Simulation summary

With DFT-PBEsol, we obtain for tin on the niobium site (Sn_Nb) in Ti2NbN3 in #139 (1-in-5 replacement) a cell parameter a of 3.045 Å, a lattice parameter c of 12.80 Å, an average nearest-neighbor distance at the 6-coordinate dopant site of 2.132 Å and a volumetric strain based on volume per atom of 1.567 %.
With DFT-r2SCAN, we obtain for ordered AlP0.75As0.25 in #38 a cell parameter a of 3.910 Å, a b-axis length of 7.818 Å and a lattice parameter c of 11.05 Å.
Calculations on ZrVP in #62 with DFT-PBEsol yield a cell parameter a of 6.566 Å, a b-axis length of 3.485 Å, a lattice parameter c of 7.827 Å, a mass per unit volume of 6.420 g cm⁻³, an average nearest-neighbor distance of 2.497 Å and a shortest interatomic contact of 2.424 Å. Measurements on it find a = 6.602, b = 3.538, c = 7.908 Å (diffraction, on the paper's own axes).
Calculations on NbN in P-62m with DFT-PBEsol yield a cell parameter a of 5.182 Å, a lattice parameter c of 2.884 Å, a mass per unit volume of 7.942 g cm⁻³, an average nearest-neighbor distance of 2.070 Å and a mean interatomic distance between niobium and its 3 nearest neighbouring atoms of 2.111 Å. Measurements on NbN (fcc, Fm-3m) find a density of 8.4 g/cm³ (298 K).
With DFT-r2SCAN, we obtain for pyrite-type PtSb2 a cell parameter a of 6.504 Å. In the lab, it shows a = 6.428 Å.
With DFT-PBEsol, we obtain for magnesium on the silicon site (Mg_Si) (site 7 of 8) in Si4GeC in #6 (1-in-24 replacement) a cell parameter a of 7.500 Å, a b-axis length of 3.214 Å, a lattice parameter c of 8.467 Å, an average distance from the impurity site to its closest neighbour of 2.202 Å and a volumetric strain based on volume per atom of 1.643 %.
Calculations on ordered NbAs0.5P0.5 in #44 with DFT-PBE yield a cell parameter a of 3.383 Å, a b-axis length of 3.430 Å, a lattice parameter c of 11.59 Å, a mass per unit volume of 7.204 g cm⁻³, an average nearest-neighbor distance of 2.565 Å and a shortest interatomic contact of 2.537 Å.
Calculations on vanadium on the tungsten site in TiWAl6 in #123 (1-in-4 replacement) with DFT-r2SCAN yield a cell parameter a of 3.792 Å, a lattice parameter c of 8.406 Å, an average nearest-neighbor distance at the 12-coordinate dopant site of 2.762 Å and a volumetric strain based on volume per atom of -0.185 %.
Calculations on Ag3CrO4Cl in P4/nmm with DFT (LDA) yield a cell parameter a of 7.151 Å, a lattice parameter c of 5.117 Å, a mass per unit volume of 6.030 g cm⁻³, an average nearest-neighbor distance of 1.985 Å and a mean interatomic distance between chlorine and its 6 nearest neighbouring atoms of 2.606 Å. As measured, Ag3CrO4Cl (P4/nmm) has a = 7.389, c = 5.306 Å (293 K, diffraction).
Calculations on gallium on the germanium site (Ga_Ge) (site 2 of 2) in Pt2Ge in #157 (1-in-9 replacement) with DFT-PBE yield a cell parameter a of 6.803 Å, a lattice parameter c of 3.558 Å, an average nearest-neighbor distance at the 9-coordinate dopant site of 2.614 Å and a volumetric strain based on volume per atom of -0.050 %.
Calculations on W2B in #140 (at a (001) biaxial strain of -2%) with DFT-PBE yield a cell parameter a of 5.470 Å and a lattice parameter c of 4.881 Å. As measured, unstrained W2B (tetragonal, I4/mcm) has a = 5.564 Å.
Calculations on ordered In0.5Al0.5P0.5As0.5 in #25 with DFT (LDA) yield a cell parameter a of 4.033 Å, a b-axis length of 4.057 Å and a lattice parameter c of 5.711 Å.
Calculations on ordered CdSe0.4Te0.6 in #8 with DFT-PBE yield a cell parameter a of 15.15 Å, a b-axis length of 4.572 Å, a lattice parameter c of 11.18 Å, a mass per unit volume of 5.444 g cm⁻³, an average nearest-neighbor distance of 2.743 Å and an angle between the a and c axes of the conventional cell of 119.7 deg.
With DFT-PBEsol, we obtain for BiPd in #194 a cell parameter a of 4.261 Å and a lattice parameter c of 5.615 Å. Experimentally, BiPd (P63/mmc) has a = 4.23, c = 5.69 Å (sobolevskite).
Calculations on tin on the indium site (Sn_In) in CuInSSe in #160 (1-in-7 replacement) with DFT-PBE yield a cell parameter a of 4.018 Å, a lattice parameter c of 20.37 Å, an average nearest-neighbor distance at the 4-coordinate dopant site of 2.824 Å and a volumetric strain based on volume per atom of 1.008 %.
With DFT-PBEsol, we obtain for rutile-type IrO2 a cell parameter a of 4.485 Å and a lattice parameter c of 3.164 Å. Measurements on IrO2 (P42/mnm) find a = 4.49, c = 3.14 Å (rutile).
Calculations on In3GaP2As2 in P3m1 with DFT-PBEsol yield a cell parameter a of 4.147 Å and a lattice parameter c of 13.66 Å.
With PBE+D3(BJ), we obtain for chlorine on the sulfur site (Cl_S) (site 2 of 3) in Sb2STe2 in #156 (1-in-9 replacement) a cell parameter a of 4.181 Å, a lattice parameter c of 28.41 Å, an average nearest-neighbor distance at the 3-coordinate dopant site of 2.951 Å and a volumetric strain based on volume per atom of 0.560 %.
With DFT-PBEsol, we obtain for La2AuAgAl6 in #99 a cell parameter a of 4.344 Å, a lattice parameter c of 10.88 Å, a mass per unit volume of 6.025 g cm⁻³, an average nearest-neighbor distance of 2.668 Å and a mean interatomic distance between silver and its 5 nearest neighbouring atoms of 2.555 Å.
With DFT-PBEsol, we obtain for sulfur on the nitrogen site (S_N) (next to 3 Ge) in ordered Ge2.5Si0.5N4 in #82 (with 12.5% sulfur) a cell parameter a of 7.059 Å, a lattice parameter c of 6.773 Å, an average nearest-neighbor distance at the 3-coordinate dopant site of 2.226 Å and a volumetric strain based on volume per atom of 9.462 %.
Calculations on ordered InAs0.75Sb0.25 in #156 with DFT-PBE yield a cell parameter a of 4.445 Å, a lattice parameter c of 14.63 Å, a mass per unit volume of 5.348 g cm⁻³, an average nearest-neighbor distance of 2.703 Å and a shortest interatomic contact of 2.678 Å.
With DFT-PBEsol, we obtain for germanium on the silicon site (Ge_Si) in FeB-type TiSi in #62 (with 25% germanium) a cell parameter a of 6.507 Å, a b-axis length of 3.647 Å, a lattice parameter c of 4.994 Å, an average nearest-neighbor distance at the 9-coordinate dopant site of 2.601 Å and a volumetric strain based on volume per atom of 1.868 %.
With DFT-PBE, we obtain for phosphorus on the selenium site (P_Se) in PtSeTe in #156 (1-in-9 replacement) a cell parameter a of 3.943 Å, a lattice parameter c of 5.188 Å, an average nearest-neighbor distance at the 3-coordinate dopant site of 2.469 Å and a volumetric strain based on volume per atom of -1.189 %.
Calculations on aluminum on the silicon site (Al_Si) in MgSiO3 in #155 (1-in-8 replacement) with DFT-PBE yield a cell parameter a of 4.912 Å, a lattice parameter c of 12.96 Å, an average nearest-neighbor distance at the 6-coordinate dopant site of 1.932 Å and a volumetric strain based on volume per atom of 1.201 %.